At the r²SCAN0 level, alpha-SnS shows a V/N of 25.6 Å³/atom. In experiments on it, the volume is 24.19 Å³/atom (diffraction).
According to r²SCAN0, Sn2P2S6 in No. 7 (remark: it relaxed far from the starting structure) has an a of 6.581 Å, a unit-cell parameter b of 7.572 Å, a unit cell dimension c of 12.099 Å and a beta of 124.02 °. In experiments on it, a = 6.523 Å (293 K, X-ray powder diffraction, on the paper's own axes).
According to r²SCAN0, CoTa2O6 in No. 136 has a site-resolved spin magnetic moment of Co of 2.67 μ_B.
At the PBE+U level, orthorhombic MoO3 (remark: it relaxed far from the starting structure) shows a formation energy per atom of -1.90 eV atom⁻¹. Experiment gives it a formation enthalpy of -180.3 kcal/mol, or -1.955 eV/atom (orthorhombic MoO3 type, 298 K).
According to an optimally tuned hybrid with spin-orbit coupling, NbBr5 in No. 2 (geometry optimized at the r²SCAN+rVV10 level) has a calculated smallest direct gap of 3.11 eV.
At the HSEsol level, LiAl(PO4)(OH) in No. 2 shows a calculated smallest direct gap of 8.01 eV.
According to r2SCAN meta-GGA, La3Si2 in No. 127 has a formation energy per atom of -0.70 eV atom⁻¹.
According to HISS, Pb5S2I6 in No. 12 (geometry optimized at the r²SCAN+rVV10 level) has a calculated smallest direct gap of 2.68 eV. When Pb5S2I6 (C2/m) is measured, the band gap is 1.73 eV (diffuse reflectance).
At the r²SCAN0 level, Ca5(PO4)3F in P63/m shows a calculated electronic band gap of 8.73 eV.
According to r²SCAN+D3, CsTbCdSe3 in No. 63 has a V/N of 31.2 Å³/atom. As measured, it has a volume of 31.23 Å³/atom (153 K, diffraction).
According to revPBE, Ti2InC in No. 194 (remark: without LO-TO splitting) has a highest-frequency Γ mode without LO–TO splitting of 613 cm^-1.
At the G0W0@r²SCAN, plus r²SCAN's shift by spin-orbit coupling level, CaTa4O11 in P6322 (on the r2SCAN structure) shows a calculated smallest direct gap of 5.45 eV. As measured, it has a band gap of 4.4 eV (powder).
According to revPBE+D3, Co2Al5 in No. 194 has a longitudinal sound velocity of 7.77 km/s, a shear-wave speed of 4.65 km/s and a characteristic Debye temperature Θ of 648 K. As measured, Co2Al5 (P63/mmc) has a Debye temperature of 601 K (single crystal, calorimetric, relaxation calorimetry).
At the r²SCAN0 level, zircon-type HoPO4 (remark: 4f levels left out) shows a calculated electronic band gap of 9.29 eV.
At the PBE0 level, NaOsO3 in No. 62 shows an a of 5.367 Å, a unit-cell parameter b of 7.562 Å and a unit cell dimension c of 5.322 Å. As measured, it has a = 5.384, b = 7.58, c = 5.328 Å (synchrotron powder XRD, on the paper's own axes).
According to r²SCAN+D4, CdCl2-type CoCl2 has a site-resolved spin magnetic moment of Co of 2.60 μ_B. When CoCl2 (R-3m) is measured, the ordered moment is 3.1 μB (rhombohedral, for Co, neutron diffraction).
According to BEEF-vdW, rhombohedral Bi2Se3 has a V/N of 32.3 Å³/atom. In experiments on it, the volume is 28.38 Å³/atom (diffraction).
At the DFT (PBE) level, beta-CdP2 in P43212 shows an a of 5.360 Å and a unit cell dimension c of 19.971 Å. Experiment gives it a = 5.28, c = 19.7 Å (tetragonal).
At the BLYP level, 6H-B phase of Ba3NiSb2O9 shows a calculated smallest direct gap of 0.12 eV.
According to DFT (PBEsol), orthorhombic Cs2SO4 has a calculated smallest direct gap of 5.31 eV.
According to vdW-DF3-opt2, MgAl2O4 spinel in Fd-3m has a formation energy per atom of -3.21 eV atom⁻¹. In experiments on MgAl2O4 (Fd-3m), the formation enthalpy is -2299.1 kJ/mol (298.15 K, oxide melt solution calorimetry).
At the r2SCAN meta-GGA level, alpha-Al2O3 in R-3c (on the r2SCAN+D4 structure) (remark: of the electrons alone, at long wavelengths) shows a refraction index of 1.75 and a Δn of 0.00898. As measured, it has a refractive index of 1.769 (sapphire, at 589.3 nm, 293 K) and a size of the birefringence of 0.008 (corundum, ruby and sapphire varieties).
According to optB86b-vdW, rhodochrosite (MnCO3) in No. 167 has a single-crystal elastic constant C33 of 121 GPa, a single-crystal elastic constant C44 of 40.9 GPa and a single-crystal elastic constant C66 of 59.7 GPa. When MnCO3 (R-3c) is measured, the C33 is 133 GPa (Brillouin scattering), the C44 is 44.5 GPa (Brillouin scattering) and the C66 is 66 GPa (Brillouin scattering).
At the revPBE+D3 level, BeI2 in I41/acd shows an a of 11.718 Å and a unit cell dimension c of 21.589 Å. When it is measured, a = 12.19, c = 21.325 Å (diffraction).
According to HSE06+D3, K3Cr2P3S12 in No. 14 (remark: it relaxed far from the starting structure) has a calculated electronic band gap of 3.10 eV.
According to r²SCANh, Cs3Nb2AsSe11 in No. 9 has an a of 15.439 Å, a unit-cell parameter b of 14.127 Å, a unit cell dimension c of 10.356 Å and a beta of 97.62 °.
At the OFR2 level, CrF3 in No. 167 shows a V/N of 11.4 Å³/atom.
According to B3LYP, cubic perovskite SrTiO3 has an a of 3.928 Å. Experimentally, SrTiO3 (Pm-3m) has a = 3.905 Å (cubic perovskite, single crystal, XRD).
According to r²SCANh, tremolite Ca2Mg5Si8O22(OH)2 has a V/N of 11.0 Å³/atom. Measurements on it find a volume of 11.04 Å³/atom (diffraction).
According to r²SCANh, LiCa3OsO6 in No. 167 has a V/N of 12.0 Å³/atom. When it is measured, the volume is 12.17 Å³/atom (290 K, diffraction).
At the r²SCAN+rVV10, Reuss's bound, as under hydrostatic pressure level, KCN in No. 59 shows a K0 of 18 GPa. Experiment gives KCN (cubic, Fm-3m) a bulk modulus of 14.3 GPa (single crystal, 298 K, derived from single-crystal elastic constants).
According to vdW-DF2, Eu2ZnGe2OS6 in No. 113 has an a of 9.637 Å and a unit cell dimension c of 6.316 Å. When Eu2ZnGe2OS6 (P-421m) is measured, a = 9.397, c = 6.159 Å (powder XRD).